DFT results

GGA-PBEsol predicts that Ge3Si11 (Imm2) (uniaxial [100] strain of -1.5%) has a unit cell dimension a of 3.818 angstrom, a unit cell dimension b of 3.879 angstrom, a cell length c of 38.52 angstrom, a ρ of 3.067 g cm⁻³, an average nearest-neighbor distance ⟨d_NN⟩ of 2.357 angstrom and a shortest bond length from Si to its first coordination sphere of 2.345 angstrom.
GGA-PBE predicts that HgZn3SeSTe2 (Cm) has an atomic volume of 27.2 A^3/atom.
LDA predicts that HfW2VN2 (P4mm) (under 8 GPa pressure) has a mean density of states in a window of roughly ±0.2 eV centred on E_F of 0.419 states/eV per atom.
r²SCAN predicts that TiMo4Cr3N8 (P3m1) (under 8 GPa pressure) has a mean density of states in a window of roughly ±0.4 eV centred on E_F of 0.519 states/eV per atom.
When AgGaO2 (Pna21) is measured, the volume is 13.59 Å³/atom (293 K, diffraction). GGA-PBE predicts that silver gallium oxide (Cmmm) has an atomic volume of 15.2 A^3/atom.
LDA predicts that lithium phosphide (P6/mmm) has a theoretical energy gap of 0.83 eV.
Measurements on Pb2SO5 (C2/m) find a density of 6.92 g/cm³ (298 K) and a = 13.769, b = 5.698, c = 7.079 Å (X-ray diffraction, on the paper's own axes). r²SCAN predicts that Pb2SO5 (C2/m) has a ρ of 6.949 g cm⁻³, an average nearest-neighbor distance ⟨d_NN⟩ of 1.791 angstrom, a unit cell dimension a of 13.81 angstrom, a unit cell dimension b of 5.703 angstrom, a cell length c of 7.078 angstrom and an angle between the a and c axes of the conventional cell of 115.5 degrees.
When LiBiO3 (Pccn) is measured, the band gap is 1.63 eV. PBE0@PBE predicts that LiBiO3 (R-3) has a theoretical energy gap of 3.14 eV.
LDA predicts that NaNbO3 (Pm-3m) (on the lattice of NaWO3) has an average nearest-neighbor distance ⟨d_NN⟩ of 2.076 angstrom and a mean distance between the niobium site and the 6 closest atoms of 1.917 angstrom.
GGA-PBEsol predicts that dicesium trisulfide (Cmc21) has a theoretical energy gap of 1.34 eV.
PBE+D3(BJ) predicts that BiSbTe3 (C2/m) (remark: doubtful) has a mean density of states in a window of roughly ±0.2 eV centred on E_F of 0.044 states/eV per atom.
GGA-PBEsol gives chalcopyrite copper aluminum telluride (uniaxial [110] strain of +1.2%) an atomic volume of 27.3 A^3/atom.
r²SCAN predicts that ordered Ge0.3Si0.7 (R3m) has a theoretical direct band gap of 1.460 eV.
SevenNet-l3i5 (machine-learned potential) predicts that Hf2V2GeSi (P4mm) has an atomic volume of 16.3 A^3/atom.
r²SCAN gives Zr2TiSiO8 (I-4m2) a theoretical direct band gap of 3.959 eV.
rev-vdW-DF2 predicts that ordered FeS0.5Se0.5 (P4/nmm) (biaxial ε_∥ = -3%, (001) plane) (remark: doubtful) has a mean density of states in a window of roughly ±0.2 eV centred on E_F of 0.704 states/eV per atom, a strain energy per atom of 19.68 meV atom⁻¹ and a mean in-plane stress (negative in compression) of -6.152 GPa.
PET-OMat-S (machine-learned potential) predicts that Li2IrMoO6 (R3) has a compression modulus of 153 GPa.
Measurements on Se (P3221) find a band gap of 1.74 eV (hexagonal, 300 K). r2SCAN+D4 gives trigonal Se (P3221) (remark: doubtful: it relaxed to a cell whose proportions differ from the given one's by over 8%) a theoretical energy gap of 1.14 eV.
LDA gives ordered Ta0.5Nb0.5Co3 (P4/mmm) a mean density of states in a window of roughly ±0.2 eV centred on E_F of 0.988 states/eV per atom.
vdW-DF-cx predicts that TaVSe5 (I4mm) (under 1.5 GPa pressure) has a net spin moment of 0.02 Bohr magnetons per atom.
B3LYP predicts that PZT 50/50 (P4mm) has a theoretical direct band gap of 4.446 eV.
GGA-PBEsol gives hexagonal erbium disilicide (uniaxial [0001] strain of -1%) a spin polarization around the Fermi energy of -84.09 %, a largest atomic spin magnetic moment of 2.409 μB and an axial stress under uniaxial loading (tensile positive) of -1.091 GPa.
PBE0 predicts that NaAgO (F-43m) has a theoretical energy gap of 0.85 eV.
rev-vdW-DF2 predicts that Ga3B3N4P2 (P3m1) (under 3 GPa pressure) has a mean density of states in a window of roughly ±0.4 eV centred on E_F of 0.258 states/eV per atom.